Computed values

Compound  Symmetry  Method  Remark  Formation energy [eV/atom]  experiment
Ga2NP  R3m  PET-MAD-S 1.6 (machine-learned potential)  -  -0.31  -
molybdenum aluminum boride MoAlB3  Cm, no. 8  PBE  doubtful: it includes the strain energy of another functional's geometry  -0.06  -
Mn-Co-Pt compound Mn2CoPt  P4/mmm, no. 123  PBEsol  -  -0.10  -
FeBiLaScO6  R3, no. 146  r2SCAN+rVV10  doubtful: it includes the strain energy of another functional's geometry  -2.73  -
TiHf2P2O  I4/mmm, no. 139  PBEsol  -  -1.46  -
strontium lithium iron oxide SrLiFeO3  P2/m, no. 10  PBEsol  -  -1.99  -
zirconium tin selenide ZrSnSe4  P-4m2, no. 115  PBEsol  -  -0.66  -
Dy-Fe-Ni compound DyFeNi4  P-6m2, no. 187  PET-OMat-S (machine-learned potential)  -  -0.25  -
K2TaBiO6  P4/mmm  PBE  -  -1.86  -
zinc-blende ZnO  -  r2SCAN  doubtful: it includes the strain energy of another functional's geometry  -1.64  ZnO (P63mc): formation enthalpy -348.28 kJ/mol (298.15 K)
OsK2Cl5Br  I4mm, no. 107  SevenNet-l3i5 (machine-learned potential)  -  -1.17  -
Pb2CdSe2Te  Imm2, no. 44  PBE  doubtful: it includes the strain energy of another functional's geometry  -0.48  -
MgPbSeTe  R3m, no. 160  r2SCAN  doubtful: it includes the strain energy of another functional's geometry  -0.86  -
potassium tantalum oxide (KTaO3)  Pm-3m, no. 221  PBE  -  -2.66  formation enthalpy -1408 kJ/mol (perovskite, powder, calorimetry)
SbNi3F12  Im-3m, no. 229  PBE+U  -  -2.27  -
cadmium tin oxide CdSnO2  P4mm, no. 99  PBE  doubtful: it includes the strain energy of another functional's geometry  -0.97  -
gallium aluminum arsenide Ga2AlAs3  Cm, no. 8  PBEsol  -  -0.35  -
barium lead tantalum oxide Ba3PbTa2O9  P-3m1, no. 164  r2SCAN  doubtful: it includes the strain energy of another functional's geometry  -2.99  -
GaYSc2SiO8  Cm, no. 8  MACE-MPA-0 (machine-learned potential)  -  -2.98  -
TaAl  R-3m  LDA  -  -0.05  TaAl (phase not stated): formation enthalpy -19.2 kcal/mol (298 K)
barium telluride Ba2Te3  I41md, no. 109  PBE  -  -1.36  -
ZrTiO4  F-43m  PBE  -  -3.11  ZrTiO4 (orthorhombic alpha-PbO2 type, disordered, Pbcn): formation enthalpy -2015 kJ/mol, or -3.481 eV/atom (powder, 298 K, oxide-melt solution calorimetry with tabulated oxide enthalpies)
In3GaP3Bi  Pmm2, no. 25  PET-MAD-S 1.6 (machine-learned potential)  -  -0.25  -
Ta-Ru-Ir-Co compound TaRuIrCo  Pmmm, no. 47  revTPSS  doubtful: it includes the strain energy of another functional's geometry  -0.38  -
In3P2As  P3m1  PBE  -  -0.23  -
D023 hafnium trialuminide  -  PBEsol  doubtful: it includes the strain energy of another functional's geometry  -0.41  formation enthalpy -148 kJ/mol (powder, 300 K, high-temperature direct drop calorimetry)
scandium niobate (ScNbO4)  Cmmm, no. 65  r2SCAN  -  -3.35  -
CoNiAu2Sn4  C2/m  PBEsol  -  -0.24  -
W3Ta3C2N  P3, no. 143  r2SCAN  -  -0.45  -
Zr7C3N4  C2/m, no. 12  PBE  -  -1.45  -
lithium barium titanium hydride LiBaTiH6  F-43m, no. 216  PET-OMat-S (machine-learned potential)  -  -0.22  -
strontium iron molybdenum oxide Sr3FeMoO7  I4mm, no. 107  PBE+U  -  -2.66  -